DFT results

Within r2SCAN, RbKCoF5 (C2/m) is found to have a maximum site-projected spin moment of 3.200 μB. NaLiNb₂O₆ (R3) ((0001) biaxial strain, ε = -1.2%) was studied in GLLB-SC (remark: doubtful), where its conduction-band effective mass equals 1.73 m₀. Within HSE06@PBE, a 2D slab of In₃GaSe₃S (in-plane strain: -0.75%, biaxial) is found to have a calculated minimum direct band gap of 2.673 eV. Within PBE, Pb₂TiSiO₆ (P4/mmm) (remark: doubtful: it includes the strain energy of another functional's geometry) is found to have a formation energy of -2.0 eV/atom. Within LDA, ordered Sn₀.₅Si₀.₅O₂ (P2) ((010) biaxial strain, ε = +0.8%) is found to have a calculated minimum direct band gap of 2.018 eV. Within PET-OMat-S (machine-learned potential), Zr3Ti2N5 (I4/mmm) is found to have a formation energy of -1.7 eV/atom. Rh (Fm-3m) was studied in MS2, where its density of electronic states g(E) within roughly 0.2 eV on either side of the Fermi level equals 1.189 states/eV per atom and its average band velocity magnitude at EF equals 6.401 10⁵ m/s. NaCrMn₃O₈ (P1̄) was studied in PBE (remark: doubtful: it includes the strain energy of another functional's geometry), where its formation energy equals -1.8 eV/atom. Hf2Ni2Sn (P4/mbm) (+0.75% uniaxial strain along [100]) was studied in PET-MAD-S 1.6 (machine-learned potential), where its strain-induced change in total energy equals 0.368 meV per atom and its σ (uniaxial, tension positive) equals 0.965 GPa. Within LDA, Cd₂VAsO₇ (C2/m) (+3.6% [100]/[010] shear strain) is found to have a calculated minimum direct band gap of 2.840 eV. Sn₅Si₆ (C2/c) was studied in PBEsol, where its cell volume per atom equals 21 A^3/atom. Within PBE, β-TaNO is found to have a directionally averaged hole effective mass (harmonic mean) of 1.207 m₀. InGaPSb (R3m) was studied in PBEsol, where its cell volume per atom equals 27 A^3/atom. Within LDA, ordered Hf₀.₅Zr₀.₅C (P4/mmm) (uniaxial strain ε = -4.5% along [100]) is found to have a density of electronic states g(E) within roughly 0.2 eV on either side of the Fermi level of 0.139 states/eV per atom, a strain-induced change in total energy of 36.55 meV per atom and a σ (uniaxial, tension positive) of -21.15 GPa. Ga₃Al₂As₄Sb (R3m) ((0001) biaxial strain, ε = +1.6%) was studied in PBEsol, where its strain-induced change in total energy equals 5.144 meV per atom and its mean in-plane stress (negative in compression) equals 2.159 GPa. PbGeC₂ (P4̄m2) was studied in PBEsol, where its cell parameter a equals 3.449 Å, its unit-cell parameter c equals 4.973 Å, its calculated density equals 8.528 g/cm³, its average nearest-neighbour interatomic distance equals 2.075 Å, its minimum first-shell distance around Pb equals 2.245 Å and its distance from lead to the furthest atom in its first coordination sphere equals 2.245 Å. Within PBE+D3(BJ), InGaSeTe (R3m) ((0001) biaxial strain, ε = -1.2%) is found to have a lowest optical phonon frequency at Γ (imaginary shown as negative) of 41.33 cm⁻¹. As measured, Li3Sb (Fm-3m) has a volume of 17.64 Å³/atom (diffraction). Within PBEsol, lithium antimonide (P4/mmm) is found to have a cell volume per atom of 18 A^3/atom. ordered Mg₀.₅Zn₀.₅S (P4̄m2) was studied in WC, where its calculated band gap Eg equals 2.5 eV. PtGe (P63mc) was studied in PBEsol, where its density of electronic states g(E) within roughly 0.2 eV on either side of the Fermi level equals 0.356 states/eV per atom and its average band velocity magnitude at EF equals 8.800 10⁵ m/s. Within PBEsol, TaMoC₂ (P4/mmm) is found to have an elastic stiffness constant C13 of 134.5 GPa, an elastic stiffness constant C33 of 744.3 GPa, an elastic stiffness constant C44 of 167.6 GPa, a Poisson's ratio νH in the Hill approximation of 0.246, a longitudinal sound speed in the polycrystalline material of 7.333 km s⁻¹ and a shear sound speed (polycrystalline) of 4.258 km s⁻¹. Within PBE, Cr₂CO (P6̄m2) (remark: doubtful) is found to have a formation energy of -0.6 eV/atom. SnAl (P63/mmc) was studied in PBE, where its formation energy equals 0.3 eV/atom. Within LDA, Cu₂ZnGeTe₄ (I4̄) ((001) biaxial strain, ε = -0.8%) is found to have a cell volume per atom of 26 A^3/atom. CaMgGe (F-43m) (-2% biaxial strain in the (111) plane) was studied in PBE+D3, where its strain-induced change in total energy equals 5.482 meV per atom and its mean in-plane stress (negative in compression) equals -1.776 GPa. RhCo2Ni (Pmm2) (-2.4% uniaxial strain along [010]) was studied in PET-OMat-S (machine-learned potential), where its strain-induced change in total energy equals 5.986 meV per atom and its σ (uniaxial, tension positive) equals -6.782 GPa. Within LDA, BeZn3Te4 (P3m1) (+5.4% shear strain between [1-100] and [0001]) is found to have a calculated minimum direct band gap of 1.578 eV. Mg₃Zn₃Al₄N₈ (C2) (uniaxial strain ε = -1.5% along [010]) was studied in r2SCAN, where its conduction-band effective mass equals 0.25 m₀. Experimentally, unstrained Al2O3 (R-3c) has a volume of 8.48 Å³/atom (diffraction). aluminum oxide (R3m) (uniaxial strain ε = +1.5% along [112̄0]) was studied in PET-MAD-S 1.6 (machine-learned potential), where its cell volume per atom equals 9 A^3/atom. Within LDA, ordered In₀.₂Ga₀.₈N (R3m) is found to have a conduction-band effective mass of 0.13 m₀. Within rev-vdW-DF2, W₃SnS₆Se₂ (Pm) ((001)-plane biaxial strain: +3%, cell clamped out of plane) is found to have a density of electronic states g(E) within roughly 0.4 eV on either side of the Fermi level of 0.185 states/eV per atom. Within GFN1-xTB (tight binding), ordered W₀.₂₅Mo₀.₇₅S₂ (P6̄m2) (remark: doubtful: it relaxed to a cell whose proportions differ from the given one's by over 8%) is found to have a lowest optical phonon frequency at Γ (imaginary shown as negative) of 13.78 cm⁻¹.